Simulation summary

F7FeMnNa2 [Imma, no. 74] | DFT-HSE06 | calculated band gap Eg: 2.06 eV
Cu3Li2O14Se4 [C2/c, no. 15] | DFT-r2SCAN | calculated band gap Eg: 1.55 eV
Cl8Cs3Pu2 [P-1, no. 2] | DFT-HSE06 | calculated band gap Eg: 0.56 eV
F4Ti [I4/mmm, no. 139] | DFT-HSE06 | calculated band gap Eg: 5.01 eV
C3Cr4Sc2Zn3 [C2/c, no. 15] | DFT-r2SCAN | calculated band gap Eg: 0.00 eV
Cs2MgFe(CN)6 [Fm-3m] | DFT-HSE06 | calculated band gap Eg: 5.82 eV
Li2NiO2 [Immm] | DFT-HSE06 | calculated band gap Eg: 3.78 eV
C5H6O3 [P21/c] | DFT-HSE06 | calculated band gap Eg: 5.53 eV
C6H2CaO4S [Pbcm, no. 57] | r2SCAN+rVV10 | calculated band gap Eg: 2.98 eV
AgAuZn [Cm, no. 8] | DFT-r2SCAN | calculated band gap Eg: 0.00 eV
C11H9F3N4O2 [P-1] | DFT-HSE06 | calculated band gap Eg: 2.43 eV
CaO3Sn [P2_1/c, no. 14] | DFT-HSE06 | calculated band gap Eg: 4.24 eV [expt.: CaO3Sn (orthorhombic perovskite): band gap 4.4 eV]
monoclinic double perovskite Lu2MnNiO6 | DFT-HSE06 | calculated band gap Eg: 3.15 eV [expt.: band gap 1.56 eV (UV-visible absorption)]
V2O3F [Imma] | DFT-HSE06 | calculated band gap Eg: 1.86 eV
SbO(SO4) [P-1] | DFT-HSE06 | calculated band gap Eg: 3.10 eV
BaCaCdSe3 [Cmcm, no. 63] | r2SCAN+rVV10 | calculated band gap Eg: 2.33 eV
F4In2Zn [P2_1/m, no. 11] | DFT-HSE06 | calculated band gap Eg: 1.39 eV
Cs2PuTe4Zn2 [C2/m, no. 12] | DFT-HSE06 | calculated band gap Eg: 0.00 eV
Am(NO3)(SO4)·3H2O [P2_1/m, no. 11] | r2SCAN+rVV10 | calculated band gap Eg: 0.73 eV
AlInMnSe4 [I-4, no. 82] | DFT-HSE06 | calculated band gap Eg: 2.58 eV
C3Ge3Nb2Ti4 [C2/c, no. 15] | DFT-r2SCAN | calculated band gap Eg: 0.00 eV
CmAt2 [R3m] | DFT-HSE06 | calculated band gap Eg: 0.73 eV
Lu3O7Ta [P-1, no. 2] | GW (G0W0@r2SCAN) | calculated band gap Eg: 5.74 eV
Rb3K5Cl8 [R-3m] | DFT-HSE06 | calculated band gap Eg: 6.47 eV
Zn2Ga3Al [Cmmm] | DFT-r2SCAN | calculated band gap Eg: 0.00 eV
Cl10Cs3Np2O [I4/mmm, no. 139] | DFT-HSE06 | calculated band gap Eg: 1.13 eV
Br6CrIr [C2, no. 5] | DFT-HSE06 | calculated band gap Eg: 2.34 eV
As2CdK2Yb [P-4m2, no. 115] | DFT-HSE06 | calculated band gap Eg: 1.06 eV
Sr2CePaO6 [P21/c] | DFT-HSE06 | calculated band gap Eg: 2.97 eV
NPaPbS2 [P4/nmm, no. 129] | DFT-HSE06 | calculated band gap Eg: 1.21 eV
MgCoFe2Ti3(PO4)6 [P1] | DFT-HSE06 | calculated band gap Eg: 1.55 eV
BiSeTeTl [R3m, no. 160] | DFT-HSE06 | calculated band gap Eg: 0.65 eV